Computed values

NiC<sub>2</sub>N<sub>2</sub>SeS [Cm] by optB86b-vdW => calculated energy band gap 0.2 eV
kesterite AgCuZnSnSe<sub>4</sub> by r2SCAN+rVV10+SOC (remark: doubtful: it includes the strain energy of another functional's geometry) => formation enthalpy -0.4 eV per atom
Y3AsBi2 [P-3m1], on the lattice of Y3PBi2 by r2SCAN meta-GGA => average nearest-neighbor distance 3.020 Å, mean bond length between the As site and its 6 nearest neighbours 2.939 Å
Sc<sub>4</sub>LaBi<sub>3</sub>O<sub>12</sub> [P1] by MACE-MPA-0 (machine-learned potential) => formation enthalpy -2.8 eV per atom
YScV<sub>2</sub>O<sub>8</sub> [I-4] by r2SCAN+D3(BJ)-ATM => static ε<sub>r</sub> 20
ScZnRhO4 [Imma], +1.5% biaxial strain in the (100) plane by MACE-MPA-0 (machine-learned potential) => E<sub>strained</sub> − E<sub>unstrained</sub> 3.596 meV per atom, average in-plane stress (σ<sub>xx</sub> + σ<sub>yy</sub>)/2 (tensile > 0) 3.245 GPa
Cs<sub>2</sub>ZnF<sub>4</sub> [I4/mmm] by DFT (PBEsol) => modulus of rigidity (Hill average) 14.46 GPa, VRH Young's modulus 37.90 GPa, elastic stiffness constant C<sub>11</sub> 59.89 GPa, elastic stiffness constant C<sub>12</sub> 25.90 GPa, elastic stiffness constant C<sub>13</sub> 20.64 GPa
CdMgSTe [Pmm2] by r2SCAN meta-GGA => softest optical mode frequency at q = 0 (negative if unstable) 54.75 cm-1
AuIn<sub>4</sub>AlTe<sub>8</sub> [P-42m] by r2SCAN meta-GGA => softest optical mode frequency at q = 0 (negative if unstable) 24.51 cm-1, κ<sub>l</sub>,avg (300 K) 0.692 W m⁻¹ K⁻¹, lattice thermal conductivity perpendicular to the c axis at 300 K 0.821 W m⁻¹ K⁻¹, isotopically pure lattice thermal conductivity κ<sub>pure</sub> at 300 K, averaged over x, y and z 0.696 W m⁻¹ K⁻¹
Ta<sub>2</sub>NbAsP<sub>2</sub> [Amm2], -3% uniaxial strain along [001] by LAK => calculated energy band gap 0.0 eV
CuBiOTe [P4/nmm], -0.75% uniaxial strain along [100] by vdW-DF-cx => density of states within about 0.2 eV of the Fermi energy 0.110 states/eV per atom
InBN<sub>2</sub> [P-4m2], at 1.5 GPa by MS-B86bl => calculated minimum direct energy gap 0.852 eV
Nb<sub>2</sub>Ru<sub>5</sub>Ir [Amm2] by HSEsol => calculated energy band gap 0.0 eV
HfRuRhGa [F-43m], +4.5% biaxial strain in the (001) plane by PET-OMat-S (machine-learned potential) => E<sub>strained</sub> − E<sub>unstrained</sub> 61.83 meV per atom, average in-plane stress (σ<sub>xx</sub> + σ<sub>yy</sub>)/2 (tensile > 0) 13.67 GPa
CaPdGaGe [R3m] by PET-MAD-S 1.6 (machine-learned potential) => volume per atom 21 Å³/atom
SbGaSO<sub>6</sub> [P312] by DFT-LDA (remark: doubtful: it includes the strain energy of another functional's geometry) => formation enthalpy -1.6 eV per atom
Cu<sub>3</sub>Ag [I4/mmm] by r2SCAN meta-GGA => basal-plane ρλ 7.404 10⁻¹⁶ Ω m², c-axis resistivity scaling figure of merit (ρ<sub>0λ</sub>) 7.245 10⁻¹⁶ Ω m²
NaInS<sub>2</sub> [P-3m1] by PET-OMat-S (machine-learned potential) => formation enthalpy -0.9 eV per atom
BaPtZn2Ga [I4mm] by HSE06 hybrid DFT => calculated energy band gap 0.0 eV
Li<sub>2</sub>BaAsP [I4mm] by optB86b-vdW (remark: doubtful: it includes the strain energy of another functional's geometry) => formation enthalpy -0.9 eV per atom
Hf<sub>2</sub>Cr<sub>3</sub>Mn [R-3m], +2.4% uniaxial strain along [11-20] by DFT (PBEsol) => density of states within about 0.2 eV of the Fermi energy 0.689 states/eV per atom, E<sub>strained</sub> − E<sub>unstrained</sub> 5.194 meV per atom, uniaxial stress (+ tensile, − compressive) 4.927 GPa
LaCo<sub>2</sub>B<sub>2</sub> [I4/mmm], at 3 GPa by r2SCAN meta-GGA => c-axis resistivity scaling figure of merit (ρ<sub>0λ</sub>) 11.53 10⁻¹⁶ Ω m²
chalcopyrite AgInS<sub>2</sub>, -3% biaxial strain in the (001) plane by r2SCAN meta-GGA => ε<sub>zz</sub> (z normal to the (001) plane) 4.496 %
TiSe<sub>2</sub> [P6<sub>3</sub>mc], -1.6% biaxial strain in the (0001) plane by r2SCAN+D3(BJ) => calculated energy band gap 0.0 eV; vs measured: unstrained TiSe2 (1T, normal state (1x1x1), P-3m1): band gap = 0.07 eV (300 K, earlier equilibrium experiments)
HgSbP [Cm] by HSE06+D3(BJ) => density of states within about 0.4 eV of the Fermi energy 0.112 states/eV per atom
ilmenite-type MgGeO<sub>3</sub>, +1.5% biaxial strain in the (10-10) plane by HSE06 hybrid DFT => softest optical mode frequency at q = 0 (negative if unstable) 198.1 cm-1
YAu<sub>2</sub> [I4/mmm], on the lattice of HfAu2 by DFT-LDA => elastic stiffness constant C<sub>13</sub> 171.4 GPa, elastic stiffness constant C<sub>33</sub> 382.3 GPa, elastic stiffness constant C<sub>44</sub> 77.30 GPa, ν<sub>VRH</sub> 0.366
Mg<sub>4</sub>IrRhGe<sub>2</sub> [P-6m2] by r2SCAN+SOC => density of states within about 0.2 eV of the Fermi energy 0.292 states/eV per atom
MgHN [Ama2] by r2SCAN meta-GGA => volume per atom 10 Å³/atom; vs measured: MgHN (P6/m): volume = 11.87 Å³/atom (300 K, diffraction)
Co<sub>3</sub>PtN [Pm-3m], -2% biaxial strain in the (001) plane by vdW-DF-cx => net magnetization 1.0 μB per atom
NbWSe<sub>2</sub>Te<sub>2</sub> [P3m1] by r2SCAN+rVV10 => volume per atom 24 Å³/atom
Sr<sub>3</sub>Ca<sub>3</sub>SiS<sub>8</sub> [R-3m] by SevenNet-0 (machine-learned potential) => modulus of rigidity (Hill average) 28.29 GPa, VRH Young's modulus 71.99 GPa, elastic stiffness constant C<sub>11</sub> 86.54 GPa, elastic stiffness constant C<sub>12</sub> 32.63 GPa, elastic stiffness constant C<sub>13</sub> 36.66 GPa, elastic stiffness constant C<sub>33</sub> 89.69 GPa